compound	space group	system	functional	result	experiment
LiAgCl2 (lithium silver chloride)	I41/amd	-	LDA	a-axis length 5.209 angstrom; lattice constant c 10.46 angstrom	-
WRuN (tungsten ruthenium nitride)	P4/nmm	-	PBE	a-axis length 2.829 angstrom; lattice constant c 8.766 angstrom; ρ_calc 14.15 g/cc; mean nearest-neighbour (NN) spacing 2.316 angstrom; minimum interatomic distance 2.130 angstrom	-
tolbachite (CuCl2)	-	-	r²SCAN+D3(BJ)	a-axis length 6.778 angstrom; lattice parameter b 3.300 angstrom; lattice constant c 6.525 angstrom; ρ_calc 3.484 g/cc; mean nearest-neighbour (NN) spacing 2.277 angstrom; β angle of the conventional unit cell 118.6 degrees	a = 6.904, b = 3.3, c = 6.824 Å (298 K, powder X-ray diffraction, on the paper's own axes), density 3.386 g/cm³
Sc3InAlN5 (scandium indium aluminum nitride)	R3m	-	PBEsol	a-axis length 3.139 angstrom; lattice constant c 38.33 angstrom	-
InAlN2 (indium aluminum nitride)	P3m1	-	PBEsol	a-axis length 3.315 angstrom; lattice constant c 10.85 angstrom	-
B1 In1 P1 Sb1	P3m1	-	PBEsol	a-axis length 3.876 angstrom; lattice constant c 6.597 angstrom; ρ_calc 5.385 g/cc; mean nearest-neighbour (NN) spacing 2.198 angstrom; average nearest-neighbor distance around B (CN = 4) 2.264 angstrom	-
Pt3NiAl6 intermetallic	P3m1	-	PBEsol	a-axis length 4.156 angstrom; lattice constant c 10.24 angstrom; ρ_calc 8.736 g/cc; mean nearest-neighbour (NN) spacing 2.493 angstrom; minimum interatomic distance 2.428 angstrom	-
cubic Ag2O	Pn-3m	N substituting for O, 1 in 8	PBE	a-axis length 4.794 angstrom; mean distance between the dopant and its 4 nearest neighbours 2.017 angstrom; per-atom volume change ΔV/V_0 -1.172 %	-